Within r2SCAN meta-GGA, Fe3Y4C5 (C2/m) is found to have a max. atomic-sphere spin moment ms of 2.12 Bohr magnetons.
Within r2SCAN meta-GGA, IrKTeO6 (Imma) is found to have a max. atomic-sphere spin moment ms of 0.68 Bohr magnetons and an energy difference E_non-AM − EAM between the most stable non-altermagnetic and altermagnetic orders of -1.6 meV per magnetic atom.
Sn6CuTi10 (P-31m) was studied in r2SCAN meta-GGA, where its max. atomic-sphere spin moment ms equals 0.64 Bohr magnetons and its energy difference E_non-AM − EAM between the most stable non-altermagnetic and altermagnetic orders equals -8.6 meV per magnetic atom.
Within r2SCAN+U, Sr2MnMoO6 (I4/m) is found to have a max. atomic-sphere spin moment ms of 3.36 Bohr magnetons. Measurements on Sr2MnMoO6 (P21/c) find an ordered moment of 4.17 μB (for Mn, 1.8 K, neutron powder diffraction).
Re4Sr7O19 (C2/m) was studied in r2SCAN meta-GGA, where its max. atomic-sphere spin moment ms equals 0.43 Bohr magnetons.
Within r2SCAN+U, VB4O7 (Cmcm) is found to have a max. atomic-sphere spin moment ms of 2.26 Bohr magnetons.
Within r2SCAN meta-GGA, Rh3Np (Pm-3m) is found to have a max. atomic-sphere spin moment ms of 2.74 Bohr magnetons.
Within r2SCAN meta-GGA, MgCe (P4/mmm) is found to have a max. atomic-sphere spin moment ms of 1.22 Bohr magnetons. In the lab, MgCe (CsCl type, Pm-3m) shows an ordered moment of 1.85 μB (for Ce, 4.2 K).
Within r2SCAN+rVV10, SnCe2Cs3S6 (C2/m) is found to have a max. atomic-sphere spin moment ms of 0.56 Bohr magnetons.
Within r2SCAN meta-GGA, Al2PdCr (P4/mmm) is found to have a max. atomic-sphere spin moment ms of 3.18 Bohr magnetons.
CuCl2·2H2O (Pmna) was studied in r2SCAN+U+rVV10, where its max. atomic-sphere spin moment ms equals 0.71 Bohr magnetons and its energy difference E_non-AM − EAM between the most stable non-altermagnetic and altermagnetic orders equals -2.0 meV per magnetic atom.
Within r2SCAN meta-GGA, La3Co3Sn (P63/m) is found to have a max. atomic-sphere spin moment ms of 1.61 Bohr magnetons.
Within r2SCAN meta-GGA, Rb2ClF6 (I4/mmm) is found to have a max. atomic-sphere spin moment ms of 0.29 Bohr magnetons.
Within r2SCAN+U, RuCr2MnO8 (Cmmm) is found to have a max. atomic-sphere spin moment ms of 2.64 Bohr magnetons.
Within r2SCAN+U, NiAgP4O12 (C2/c) is found to have a max. atomic-sphere spin moment ms of 1.74 Bohr magnetons and an energy difference E_non-AM − EAM between the most stable non-altermagnetic and altermagnetic orders of -2.0 meV per magnetic atom.
Within r2SCAN meta-GGA, Cr2Sc2C3 (C2/m) is found to have a max. atomic-sphere spin moment ms of 0.41 Bohr magnetons.
MnHfAs2O8 (I-4m2) was studied in r2SCAN+U, where its max. atomic-sphere spin moment ms equals 4.30 Bohr magnetons.
Rb3Cm(PO4)2 (P-3m1) was studied in r2SCAN meta-GGA, where its max. atomic-sphere spin moment ms equals 6.41 Bohr magnetons.
Cr2AcCaO8 (I-4m2) was studied in r2SCAN+U, where its max. atomic-sphere spin moment ms equals 0.70 Bohr magnetons.
CaY2Zn (P4/mmm) was studied in r2SCAN meta-GGA, where its max. atomic-sphere spin moment ms equals 0.15 Bohr magnetons.
FeGeF6 (P-1) was studied in r2SCAN+U, where its max. atomic-sphere spin moment ms equals 3.50 Bohr magnetons.
LaGd3O4Br4 (Amm2) was studied in r2SCAN+rVV10, where its max. atomic-sphere spin moment ms equals 6.85 Bohr magnetons.
Within r2SCAN+rVV10, NaHg2F8 (C2/m) is found to have a max. atomic-sphere spin moment ms of 0.16 Bohr magnetons.
Within r2SCAN+U, NH5VSe2O7 (P2_1/m) is found to have a max. atomic-sphere spin moment ms of 0.72 Bohr magnetons.
Zr3Ti2Al4 (C2/m) was studied in r2SCAN meta-GGA, where its max. atomic-sphere spin moment ms equals 0.59 Bohr magnetons.
Within r2SCAN meta-GGA, FeCrNb (Imma) is found to have a max. atomic-sphere spin moment ms of 2.34 Bohr magnetons and an energy difference E_non-AM − EAM between the most stable non-altermagnetic and altermagnetic orders of -110 meV per magnetic atom.
CoRbCl3 (P6_3/mmc) was studied in r2SCAN+U+rVV10, where its max. atomic-sphere spin moment ms equals 2.66 Bohr magnetons and its energy difference E_non-AM − EAM between the most stable non-altermagnetic and altermagnetic orders equals -0.7 meV per magnetic atom. As measured, CoRbCl3 (P63/mmc) has an ordered moment of 3.19 μB (for Co, give or take 0.14, the moment's component along c, at 1.5 K, by neutron diffraction, on a powder).
FeN (Pmmn) was studied in r2SCAN meta-GGA, where its max. atomic-sphere spin moment ms equals 3.13 Bohr magnetons.
VKOF3 (Pnma) was studied in r2SCAN+U, where its max. atomic-sphere spin moment ms equals 0.73 Bohr magnetons, its mean spin splitting ⟨ΔEs⟩ of the filled bands (topmost 1 eV) equals 0.000 eV, its average spin splitting in the lowest 1 eV of unoccupied states equals 0.001 eV and its energy difference E_non-AM − EAM between the most stable non-altermagnetic and altermagnetic orders equals 0.0 meV per magnetic atom.
UP2O7 (Pna2_1) was studied in r2SCAN+U, where its max. atomic-sphere spin moment ms equals 1.70 Bohr magnetons, its mean spin splitting ⟨ΔEs⟩ of the filled bands (topmost 1 eV) equals 0.000 eV, its average spin splitting in the lowest 1 eV of unoccupied states equals 0.00 eV and its energy difference E_non-AM − EAM between the most stable non-altermagnetic and altermagnetic orders equals 0.0 meV per magnetic atom.
MnBaP2O7 (P-1) was studied in r2SCAN+U, where its max. atomic-sphere spin moment ms equals 4.19 Bohr magnetons.
Within r2SCAN meta-GGA, SnRuCoMn (F-43m) is found to have a max. atomic-sphere spin moment ms of 3.70 Bohr magnetons.